- pentavanadium trisilicide (V₅Si₃) (space group I4/mcm): rVV10 formation energy -0.50 eV per atom; vs experiment: formation enthalpy -462.2 kJ/mol, or -0.5988 eV/atom (tetragonal)
- Ce₃Pd₃Bi₄ (space group I4̄3d): vdW-DF3-opt2 longitudinal speed of sound 3.53 km/s, transverse speed of sound 1.85 km/s, Debye temperature 211 K
- gamma-germanium nitride (space group Fd3̄m), with r2SCAN cell and atomic positions: B3LYP calculated band gap 3.86 eV
- C15 GdPt₂: HSE06+D3 formation energy -1.22 eV per atom; vs experiment: formation enthalpy -299.9 kJ/mol, or -1.036 eV/atom (powder, direct synthesis calorimetry)
- C16 Zr2Ni (space group I4/mcm): r²SCAN+rVV10 cohesive energy 5.93 eV per atom
- perovskite praseodymium scandate, with r2SCAN cell and atomic positions: G0W0@HSE06 (remark: 4f levels left out) calculated least direct gap 7.29 eV; vs experiment: band gap 4.74 eV
- iridium disulfide (IrS₂) (space group Pnma): r²SCAN+rVV10 lattice constant a 19.864 Å, lattice constant b 3.570 Å, lattice constant c 5.633 Å; vs experiment: a = 19.791, b = 3.567, c = 5.624 Å (diffraction, on the paper's own axes)
- LuNiSi₃ (space group Cmmm): r²SCAN0 formation energy -0.68 eV per atom
- wolframite-type magnesium molybdate (space group P2/c): PBE0 static dielectric constant 14.7; vs experiment: MgMoO4 (C2/m): static permittivity 7 (polycrystal, microwave measurement)
- calcium magnesium silicide (CaMgSi) (space group Pnma): HSE06 hybrid DFT calculated least direct gap 0.32 eV; vs experiment: band gap 0.26 eV (photoemission)
- γ-tin nitride: HSEsol bulk modulus 208 GPa; vs experiment: bulk modulus 149 GPa (γ, spinel, equation of state)
- FeCr2O4 (space group Fd-3m): MS2 (remark: in its own antiferromagnetic order) magnetic moment 0.00 μB per atom; vs experiment: saturation moment per atom 0.11 μB (spinel)
- zinc silicate (Zn₂SiO₄) (space group R3̄): SCAN volume 12.3 Å³ per atom; vs experiment: volume 12.52 Å³/atom (diffraction)
- lithium oxide (Li₂O) (space group Fm3̄m): PBE+D3 bulk modulus 90 GPa; vs experiment: bulk modulus 90 GPa (anti-fluorite)
- LaRhO3 (space group Pnma): r²SCAN+D3 volume 12.4 Å³ per atom; vs experiment: volume 12.43 Å³/atom (294 K, diffraction)
- β-dimolybdenum nitride: vdW-DF3-opt2 lattice constant a 4.239 Å, lattice constant c 7.974 Å; vs experiment: a = 4.21, c = 8.06 Å (tetragonal)
- Ba₃Dy₂P₄S₁₆ (space group Pbcn): vdW-DF2 formation energy -1.27 eV per atom
- thenardite-type silver sulphate: HSE06 hybrid DFT formation energy -0.95 eV per atom; vs experiment: formation enthalpy -716 kJ/mol (298.15 K, evaluated thermochemical table)
- mcconnellite (cuprous chromite): revPBE volume 11.3 Å³ per atom; vs experiment: volume 10.91 Å³/atom (diffraction)
- Ni₂Mo₃O₈ (space group P6₃mc): r2SCAN meta-GGA cohesive energy 5.57 eV per atom
- rock-salt thulium monotelluride, valence configuration includes 4f: PBEsol+U static dielectric constant 15.1; vs experiment: static permittivity 7.2
- Na (space group Im-3m): SCAN isotropic shear modulus 2.59 GPa, isotropic Young's modulus 6.94 GPa, isotropic Poisson's ratio 0.342, elastic constant C11 8.2 GPa, elastic constant C12 6.8 GPa, elastic constant C13 6.8 GPa; vs experiment: shear modulus 1.7 GPa (295 K, acoustic), Young's modulus 6.8 GPa (bcc), Poisson's ratio 0.34 (bcc, 298 K, annealed), C11 7.68 GPa (bcc, single crystal, 298 K), C12 6.2 GPa (300 K)
- LuCoC₂ (space group Amm2): BLYP volume 12.0 Å³ per atom
- scheelite-type BaMoO4 (space group I41/a): HSEsol volume 16.2 Å³ per atom; vs experiment: volume 16.67 Å³/atom (298 K, diffraction)
- NaBa4Sb3O12 (space group Im-3m): r²SCAN+D3 formation energy -2.43 eV per atom
- yttrium dialuminide (YAl₂) (space group Fd3̄m): BLYP lattice constant a 7.960 Å; vs experiment: a = 7.86 Å (MgCu2 type (C15))
- CdI2-type germanium diiodide: LAK calculated least direct gap 2.36 eV; vs experiment: band gap 2.59 eV (optical measurement)
- α-aluminum oxide (space group R3̄c), with r2SCAN cell and atomic positions: mTASK calculated least direct gap 9.01 eV; vs experiment: band gap 8.8 eV (α, 300 K)
- wurtzite zinc oxide (space group P6₃mc): BEEF-vdW volume 12.5 Å³ per atom; vs experiment: volume 11.80 Å³/atom (diffraction)
- pseudo-hollandite TlCr₅Se₈: PBE+U volume 22.8 Å³ per atom; vs experiment: volume 20.76 Å³/atom (diffraction)
- fcc nickel: r²SCANh spin moment of Ni 0.91 μB; vs experiment: ordered moment 0.6 μB (for Ni, reduced to saturation at 0 K)
- Nowotny chimney-ladder Mn₁₅Si₂₆: vdW-DF2 formation energy -0.02 eV per atom